Computed values

[HSE06+BSE] Sr2SnO4 (space group Cmce), at 10 GPa: index of refraction at 589 nm (excitons included) = 2.013
[PET-MAD-S 1.6 (machine-learned potential)] niobium arsenide (space group No. 109), +1.2% biaxial strain in the (100) plane: average volume per atom = 17.8 Å³ per atom [observed: unstrained NbAs (I41md): volume = 17.39 Å³/atom (diffraction)]
[DFT (r2SCAN)] Au3Ag (space group No. 187): electron-phonon resistivity at 300 K = 3.4 μΩ-cm
[DFT (r2SCAN)] α-tin monosulfide, +3% biaxial strain in the (100) plane: strain energy = 9.219 meV per atom, average of the two in-plane principal stresses (tension taken as positive) = 1.831 GPa
[DFT (LDA)] AlInAsBi (space group No. 25): Hill-averaged shear modulus G_H = 23.76 GPa, VRH Young's modulus = 61.86 GPa, Poisson's ratio (Hill) = 0.302, longitudinal acoustic velocity (polycrystalline average) = 3.721 km/s, transverse sound velocity v_t of the polycrystalline aggregate = 1.982 km/s, θ_D from the mean sound velocity = 214.0 K
[DFT (r2SCAN)] HfZrCrMo3 (space group No. 160): ΔE_f = -0.07 eV per atom
[DFT-PBEsol] Tl2Ga3P3S3 (space group No. 6): transverse sound velocity v_t of the polycrystalline aggregate = 1.879 km/s, θ_D from the mean sound velocity = 219.2 K
[hybrid DFT (HSE06)] Pb4SSeTe2 (space group No. 160): theoretical band-gap energy = 0.96 eV
[PBEsol on HSE06 bands + SOC] Be4IrAl (space group No. 216) (remark: doubtful): 300 K electron mobility averaged over x, y and z = 761.8 cm² V⁻¹ s⁻¹, direction-averaged hole drift mobility at room temperature = 325.4 cm² V⁻¹ s⁻¹
[HISS] platinum digermanide (space group No. 58), +2% biaxial strain in the (001) plane: average volume per atom = 17.7 Å³ per atom [observed: unstrained PtGe2 (Pnnm): volume = 17.39 Å³/atom (diffraction)]
[DFT (r2SCAN)] NaCd2InSe2S2 (space group No. 42): average electron effective mass = 0.18 m0
[DFT (r2SCAN)] Ti2Ru3Al (space group No. 123): a = 3.047 Å, unit-cell parameter c = 9.065 Å, density = 8.402 g/cm^3, ⟨d_NN⟩ = 2.620 Å, shortest Al–neighbor distance in the first coordination shell = 2.626 Å, longest Al bond length in the first coordination shell = 2.626 Å
[hybrid DFT (HSE06)] IrPtCuAl (space group No. 47): ΔE_f = -0.63 eV per atom
[DFT (LDA)] IrSbTe (space group No. 198): theoretical band-gap energy = 0.53 eV
[DFT (LDA)] Ti5Nb (space group No. 189): DOS within ~0.2 eV of E_F = 1.581 states/eV per atom
[PET-OMat-S (machine-learned potential)] PdCu2Al (space group No. 216): c11 = 139.7 GPa, c12 = 143.6 GPa, c44 = 76.17 GPa
[PET-OMat-S (machine-learned potential)] NaCdP (space group P-6m2): bulk modulus B_0 = 32 GPa
[DFT-PBEsol] LaScZn4 (space group No. 191): DOS within ~0.2 eV of E_F = 0.963 states/eV per atom, Hill-averaged shear modulus G_H = 38.09 GPa, VRH Young's modulus = 97.77 GPa, c11 = 155.9 GPa, c12 = 49.29 GPa, c13 = 38.94 GPa
[vdW-DF2] magnesium tin nitride (space group No. 8): average volume per atom = 15.0 Å³ per atom
[hybrid DFT (HSE06)] LiBa4AuC2O10 (space group No. 121): ΔE_f = -2.14 eV per atom
[DFT-PBEsol] Ca2YZn3 (space group No. 123): theoretical band-gap energy = 0.00 eV
[PBEsol+DMFT] NiPt (space group No. 123), on the lattice of RuPt: maximum long-time d-shell magnetic moment in the paramagnetic phase = 0.452 μ_B, largest instantaneous d-shell magnetic moment = 1.077 μ_B, quasi-particle mass in units of the bare band mass = 1.891
[r2SCAN+D3(BJ)] silver metaborate (space group No. 15): lowest ω_opt(Γ) (< 0 if imaginary) = 90.00 1/cm
[DFT (r2SCAN)] HfSi5C6 (space group R3), -3% biaxial strain in the (0001) plane: ε_⊥ (normal to the (0001) plane) = 1.877 %
[hybrid DFT (HSE06)] CuZnGe (space group No. 216): lowest ω_opt(Γ) (< 0 if imaginary) = 140.0 1/cm
[DFT (r2SCAN)] Nb2CoPd3 (space group No. 5): bulk modulus B_0 = 209 GPa
[DFT-PBEsol] Sr2ThLi2Te5 (space group No. 12): average volume per atom = 31.3 Å³ per atom
[DFT (r2SCAN)] In7P2As2Sb3 (space group No. 119): lowest ω_opt(Γ) (< 0 if imaginary) = 31.56 1/cm, κ_l,avg (300 K) = 9.959 W/m·K, directionally averaged lattice thermal conductivity at room temperature without isotope scattering = 9.989 W/m·K
[DFT-PBEsol] Pt3Se2 (space group No. 155): ΔE_f = -0.09 eV per atom
[PET-MAD-S 1.6 (machine-learned potential)] LaAgF4 (space group P4/mmm): lowest ω_opt(Γ) (< 0 if imaginary) = 78.32 1/cm
[rMS-RPBEl] Au2PdIn (space group No. 139) (remark: doubtful: it includes the strain energy of another functional's geometry): ΔE_f = -0.29 eV per atom
[DFT (r2SCAN)] Ba2CaO3 (space group C2/c): a = 6.363 Å, cell length b = 11.86 Å, unit-cell parameter c = 12.97 Å, density = 4.939 g/cm^3, ⟨d_NN⟩ = 2.321 Å, angle between the a and c axes of the conventional cell = 94.81 °